DFT (LDA) predicts that ordered GeS0.5Se0.5 (space group No. 31) (shear strain of +2.4% between the [100] and [001] directions) has a ΔE vs. the undeformed cell of 1.930 meV per atom and a shear stress τ of 1.264 GPa.
r²SCAN+D3(BJ) gives cubic RuO4 (+2.4% equibiaxial strain in (111), other strain components zero) a calculated minimum direct energy gap of 2.646 eV.
DFT-PBE gives ordered Sn0.5Ge0.5O2 (space group No. 65) (+1% (001) biaxial strain) a ΔE vs. the undeformed cell of 1.740 meV per atom and an avg. in-plane stress (+ = tension) of 2.790 GPa.
DFT-PBEsol predicts that L12 AgPt3 has a V/N of 15.3 A^3/atom. Experimentally, it has a volume of 14.83 Å³/atom (diffraction).
DFT-PBEsol predicts that TeSO6 (space group No. 148) (at 4.5 GPa) has a V/N of 9.3 A^3/atom.
PBE+D3(BJ) predicts that ordered Mo0.5W0.5SSe (space group No. 187) has a V/N of 18.5 A^3/atom.
DFT (LDA) gives 1T-VTe2 (space group P-3m1) (remark: without LO-TO splitting) an ω_max(Γ) of 304 1/cm.
MACE-MPA-0 (machine-learned potential) gives intermetallic ZnIn5 (space group No. 155) a lowest ω_opt(Γ) (< 0 if imaginary) of 14.97 1/cm.
DFT (r2SCAN) predicts that Ti6CN5 (space group No. 12) (+0.75% (100) biaxial strain) has a V/N of 9.7 A^3/atom.
DFT-PBE predicts that delafossite CuAlO2 (space group R-3m) (remark: doubtful) has a reciprocal of the direction-averaged inverse hole effective mass of 2.331 m0. When it is measured, the hole mass is 0.6 m_e (delafossite 3R, single crystal, in the basal plane, 300 K, ARPES).
DFT-PBE predicts that ordered Ga0.5Al0.5N (space group No. 123) (-3% strain along the [001] axis, no transverse cell relaxation) (remark: without LO-TO splitting) has an ω_max(Γ) of 695 1/cm.
DFT (r2SCAN) predicts that rocksalt InSb has a ΔHf of -0.05 eV per atom. Experiment gives InSb (F-43m) a formation enthalpy of -30.5 kJ/mol, or -0.158 eV/atom.
PBE0@PBE predicts that an atomically thin sheet of MoSSe (remark: doubtful) has a valence band maximum below the vacuum level of 6.56 eV.
PBE+D3(BJ) predicts that WMoO4 (space group P-6m2) has a unit cell dimension a of 2.823 Å, a length of lattice vector c of 9.998 Å, a density of 8.273 g/cm³ and an average distance from each atom to its closest neighbor of 2.044 Å.
RPBE gives hexagonal La2O2S (+1.5% (0001) biaxial strain) (remark: without LO-TO splitting) an ω_max(Γ) of 393 1/cm.
RPBE gives intermetallic FeCoPdNi (space group No. 47) a magnetization M of 1.45 μB/atom. Experimentally, FeCoPdNi (alloy, Fm-3m) has a saturation moment per atom of 1.453 μB (50 K, isothermal magnetization).
DFT-PBE predicts that intermetallic Co9Pd (space group No. 38) has a mean density of states in a window of roughly ±0.2 eV centred on EF of 0.870 states/eV per atom, a spin polarization P close to the Fermi level of -65.32 % and a maximum spin magnetic moment on a single atom of 1.782 Bohr magnetons.
DFT (r2SCAN) gives vacancy-ordered double perovskite Cs2SnCl6 a lowest ω_opt(Γ) (< 0 if imaginary) of 49.40 1/cm, a ⟨ε∞⟩ of 2.731, a n∞ (orientational average) of 1.652 and a birefringence (ne − no) of 0.000. When it is measured, the refractive index is 1.672 (cubic, at 589 nm).
DFT-PBE predicts that intermetallic CoCu (space group No. 194) (+1.6% strain along the [1-100] axis, no transverse cell relaxation) has a magnetization M of 0.78 μB/atom.
DFT-PBEsol predicts that ilmenite CdSnO3 (space group No. 148) (-1.5% equibiaxial strain in (0001), other strain components zero) has an electron effective mass of 0.18 m0.
DFT-PBEsol gives ordered Sn0.5Si0.5O2 (space group No. 164) an electron effective mass of 0.43 m0.
PET-OMat-S (machine-learned potential) predicts that Hg2AsI (space group P3m1) (remark: without LO-TO splitting) has an ω_max(Γ) of 105 1/cm.
DFT (r2SCAN) predicts that ordered Ta0.4Nb0.6C (space group No. 12) has a density of 10.39 g/cm³, an average distance from each atom to its closest neighbor of 2.224 Å, a unit cell dimension a of 10.50 Å, a unit-cell parameter b of 3.162 Å, a length of lattice vector c of 7.753 Å and a β (conventional cell) of 119.5 degrees.
MACE-MPA-0 (machine-learned potential) predicts that the hafnium niobium selenide Hf3Nb2Se10 (space group No. 139) has a V/N of 22.8 A^3/atom.
PET-OMat-S (machine-learned potential) gives BiVSe4 (space group Cm) a V/N of 26.4 A^3/atom.
MACE-MPA-0 (machine-learned potential) predicts that Y2Sc5N7 (space group Immm) has an incompressibility of 184 GPa.
PET-OMAD-S (machine-learned potential) predicts that intermetallic Pt2Mg3 (space group No. 194) has a V/N of 19.6 A^3/atom.
PBE+U gives the calcium nickel tungsten oxide Ca4Ni6WO16 (space group No. 42) a unit cell dimension a of 13.66 Å, a unit-cell parameter b of 13.66 Å and a length of lattice vector c of 9.654 Å.
PET-OMat-S (machine-learned potential) gives intermetallic Ru3Cu3Al2 (space group No. 166) a Hill shear modulus of 43.92 GPa, a Young's modulus E in the Hill approximation of 122.0 GPa, an elastic tensor component C11 of 289.3 GPa, an elastic tensor component C12 of 120.9 GPa, an elastic tensor component C13 of 123.8 GPa and an elastic tensor component C33 of 337.2 GPa.
DFT-PBEsol gives the titanium niobium germanide TiNbGe4 (space group No. 22) a ΔHf of -0.48 eV per atom.
MACE-MPA-0 (machine-learned potential) gives wurtzite InP (space group No. 186) a V/N of 26.7 A^3/atom. As measured, InP (F-43m) has a volume of 25.03 Å³/atom (diffraction).
SevenNet-0 (machine-learned potential) predicts that intermetallic Ag2Co7Sn2Bi (space group No. 156) has a ΔHf of 0.29 eV per atom.